monoclinic CdZn₄S₅ (space group Cm), neutral zinc-site vacancy (V_Zn) (site 4 of 4), 30-atom simulation cell by vdW-DF-cx (remark: doubtful: the moment doesn't fit the electron count, so bands are partly filled on this k-mesh) => net spin moment of the cell 0.872 μB, largest spin moment on one atom 0.197 μB
monoclinic AlB₂N₃ (space group Cm) by PBE => volume 8.8 Å³/atom
LiBiO3 (space group R-3c) by r²SCAN => lattice constant a 5.370 Å, lattice constant c 14.25 Å, density 7.390 g/cm³, mean distance to the nearest neighbour 1.945 Å, mean distance from Li to its 3 nearest neighbours 1.906 Å
cubic SnGe₇ (space group P4̄3m) by CHGNet 0.3.0 (machine-learned potential) => bulk modulus 47 GPa
wurtzite gallium nitride(101̄0) slab (space group P6₃mc), film thickness 5.5 Å by PBEsol => surface energy 1.62 J/m2
tetragonal SrZn₂Ag(110) slab (space group P4/mmm), film thickness 12.1 Å by PBE (remark: doubtful: it includes the strain energy of another functional's geometry) => surface energy 0.25 J/m2
orthorhombic PtPdGeSi(100) slab (space group Pmn2₁), film thickness 5.4 Å by WC => density of states within about 0.2 eV of the Fermi level 0.494 states/eV per atom
SnPtTe4 (space group P2/m), Bi substituting for Sn, 1 in 4 by PBE+D3(BJ) => density of states within about 0.4 eV of the Fermi level 0.423 states/eV per atom
Hf2S (space group P63/mmc), (10-10) surface, 8.7 Å film by PBEsol => density of states within about 0.2 eV of the Fermi level 0.877 states/eV per atom
orthorhombic Ni₂GeSi (space group Pmc2₁) by PBEsol => formation energy -0.45 eV/atom
TiSiO4 (space group Cmmm), (100) surface, 6.3 Å film by LDA => surface energy 0.86 J/m2
CaCuF4 (space group I4/mcm), neutral Cu vacancy, 24-atom cell, from the pure elements by SevenNet-l3i5 (machine-learned potential) => formation energy 4.41 eV
SnSi2S5O (space group P1) by PBEsol (remark: doubtful) => mean electron effective mass 0.61 m_e
rhombohedral Sb₂Se₂Te (space group R3m), 2D slab, 2L by HSE06@PBE => computed band gap 0.56 eV
tetragonal Nb₄N₅ (space group I4/m) by PBEsol => lattice constant a 6.821 Å, lattice constant c 4.262 Å, density 7.397 g/cm³, mean distance to the nearest neighbour 2.101 Å, mean distance from N to its 4 nearest neighbours 2.138 Å; vs measured: a = 6.873, c = 4.298 Å (diffraction)
MgZn2O3 (space group Imm2) by PBE => computed band gap 1.41 eV; vs measured: MgZn2O3 (alloy, P63mc): band gap = 3.99 eV (film, optical transmission)
monoclinic Sn₄Ge₃ (space group C2/m) by PBE => volume 25.5 Å³/atom
monoclinic InGa₂Al₄PAs₆ (space group Cm) by r²SCAN (remark: doubtful: it includes the strain energy of another functional's geometry) => energy of mixing from Ga3Al4PAs6 and In3Al4PAs6 in the Cm structure 4.839 meV/atom
tetragonal Si₅C(100) slab (space group I4̄m2), hydrogen-terminated film, 7.1 Å thick by PBEsol (remark: doubtful: the gap is so narrow that the bands may be crossed or inverted) => computed smallest direct gap 0.042 eV
Cd2Hg2S3Se (space group P3m1), (11-20) surface, 6.4 Å film by CHGNet 0.3.0 (machine-learned potential) => surface energy 0.12 J/m2
orthorhombic bismuth selenoiodide (space group Pnma) by r²SCAN (remark: doubtful) => hole mass (harmonic mean over directions) 0.971 m_e
monoclinic Cd₄Se₃Te (space group Cm), cadmium-site antimony (Sb_Cd) (site 1 of 4), 25% Sb substitution by PBE => lattice constant a 15.40 Å, lattice constant b 4.748 Å, lattice constant c 7.394 Å, mean distance from the doped site to its 4 nearest neighbours 2.845 Å, change in volume per atom 2.004 %
demicheleite-(I) (bismuth sulfoiodide) by SevenNet-0+D3(BJ) (machine-learned potential) => formation energy -0.66 eV/atom; vs measured: formation enthalpy = -116.3 kJ/mol (powder, 298 K, decomposition pressure measurements)
trigonal Ga₂TeSe (space group P3m1), 2D slab, 3L by LDA => computed smallest direct gap 0.660 eV; vs measured: GaTe0.5Se0.5 (alloy, monoclinic, C2/m): band gap = 1.8 eV (nanostructure, photoluminescence)